Calculated properties

OFR2 run on Ba2LaHfO6 (C2/m, No. 12) finished: formation energy = -3.1 eV atom⁻¹
PET-OMAD-S (machine-learned potential) run on rocksalt ScSb finished: longitudinal sound velocity v_l (polycrystalline) = 4.533 km s⁻¹, v_t (polycrystal) = 2.533 km s⁻¹, Debye temperature from elastic constants = 289.3 K
AM05 run on SrMoF6 (P312, No. 149) finished: lowest zone-centre optic mode frequency (negative when imaginary) = 27.00 1/cm
r2SCAN run on InGaAl2Sb3As (Cm, No. 8) finished: crystal density = 4.882 g/cm3, mean nearest-neighbour distance = 2.571 Å, a = 8.702 Å, unit-cell parameter b = 8.684 Å, c lattice constant = 7.485 Å, ∠(a, c) of the conventional cell = 125.3 deg
HSE06 run on cubic BP, uniaxially strained by -1% along [110] finished: atomic volume = 11 Å³ per atom [lab value: unstrained BP (F-43m): volume 11.68 Å³/atom (diffraction)]
SevenNet-l3i5 (machine-learned potential) run on Al3PAs2 (P3m1, No. 156) finished: bulk modulus = 71 GPa
PET-OMAD-S (machine-learned potential) run on La2YInN (P4/mmm) finished: bulk modulus = 72 GPa
PBEsol0 run on Cs2Al2P2S (C2/m) finished: calculated bandgap = 3.2 eV
PBEsol run on CrCo2 (Immm) finished: spin polarization around the Fermi energy = -20.52 %, G_H = 143.8 GPa, Hill-averaged Young's modulus = 366.7 GPa, highest Γ-point phonon frequency of the simulation cell = 269.8 1/cm, highest spin magnetic moment among all atomic sites = 0.606 μ_B, Poisson's ratio (Voigt–Reuss–Hill average) = 0.275
r2SCAN run on CaLa2Ga3 (P4/mmm, No. 123), uniaxially strained by +2.4% along [001] finished: atomic volume = 26 Å³ per atom
LDA run on CrB-type NiB, +4.5% shear deformation between [100] and [010] finished: density of states within about 0.2 eV of the Fermi energy = 0.280 states/eV per atom, ⟨v_F⟩ = 4.650 10⁵ m/s, total energy per atom referenced to zero strain = 7.059 meV/atom, shear stress = 6.574 GPa
PBEsol run on Cu2In (C2/c, No. 15), ε_biax = +1.2% in the (010) plane finished: lowest zone-centre optic mode frequency (negative when imaginary) = 42.09 1/cm